Calculated properties

| compound | symmetry | system | measured | method | remark | calculated direct band gap [eV] |
|---|---|---|---|---|---|---|
| β-Y2Si2O7 | C2/m | - | - | LDA | - | 4.773 |
| ZrS$_{2}$ (zirconium disulphide) | P2$_{1}$/c | (010) in-plane biaxial strain of -1.6% | - | optB88-vdW | - | 0.913 |
| Al2O3 | R-3 | -1.5% biaxial strain in the (0001) plane | unstrained Al2O3 (R-3c): band gap = 8.8 eV | GW (G0W0 from PBE) | - | 8.669 |
| Ge6TeSe5 | Cm | +1.2% uniaxial strain along [001] | - | HSE06@PBE | doubtful: the step to a band edge, which was taken from another method's bands, may not hold here | 0.535 |
| alpha-BIBO | C2 | uniaxial strain ∥ [001]: -2.4%, transverse dimensions constant | - | HSE06 | - | 5.658 |
| Al2SeS | P-6m2 | +1.6% biaxial strain in the (0001) plane | - | LDA | - | 1.834 |
| 6H-GeC | P63mc | started as P63mc (form 1) | - | HSE03 | - | 4.091 |
| InN (indium mononitride) | F-43m | (001) in-plane biaxial strain of -3% | unstrained InN (zincblende, F-43m): band gap = 0.61 eV (direct) | HSEsol | - | 0.462 |
| ordered In$_{0.5}$Ga$_{0.5}$P$_{0.25}$As$_{0.75}$ | Pm | - | - | PBE | - | 0.155 |
| YGaAl$_{2}$N$_{4}$ | P-42m | - | - | GW (G0W0 from PBE) | - | 3.715 |
| ordered Zn$_{0.5}$Cd$_{0.5}$SnO$_{3}$ | Cm | - | - | PW91 | - | 1.004 |
| WSSe | P-3m1 | - | WSSe (alloy, P63/mmc): optical gap = 1.77 eV (1 layer, micro-photoluminescence peak) | PBE+D3(BJ) | - | 0.923 |